{"compound": "InSbSeTe2", "space_group": "R3m", "method": "PET-OMat-S (machine-learned potential)", "remark": "doubtful: it includes the strain energy of another functional's geometry", "total energy minus that of the R-3m configuration in which 33% of pairs are unlike [meV atom⁻¹]": -1.362}
{"compound": "Hg2GeSe4", "space_group": "I-42m", "method": "PBEsol+D3(BJ)", "calculated bandgap energy [eV]": 0.58, "lab value": "Hg2GeSe4 (I-4): optical gap = 1.17 eV (at an unstated temperature, by diffuse reflectance)"}
{"compound": "ordered SnCd1.5Hg1.5SeTe3", "space_group": "#1", "method": "HSE06 hybrid DFT", "theoretical density [g/cc]": 6.548, "average nearest-neighbour interatomic distance [Å]": 2.764, "a-axis lattice constant [Å]": 8.865, "b lattice parameter [Å]": 8.899, "cell parameter along the c axis [Å]": 9.093, "average Sn-site bond length (4 nearest neighbors) [Å]": 3.102}
{"compound": "D022 niobium trialuminide", "space_group": "#139", "method": "mBEEF", "volume [Å³ per atom]": 15.6}